Calculated properties

GaAl₃B₄N₈ (Cm, monoclinic), substitutional C impurity at the N site (site 3 of 8), 1 out of 16 by DFT (r2SCAN) => lattice parameter a 19.40 Å, length of lattice vector b 2.822 Å, cell length c 5.032 Å, ⟨d⟩ from the doped site to its 2 NNs 1.537 Å, relative change in mean atomic volume 1.018 %
LiO (Pnma) by HISS => calculated energy band gap 5.78 eV; vs observed: LiO (P63/mmc): optical gap = 3.0 eV (powder, 295 K, UV/Vis diffuse reflectance)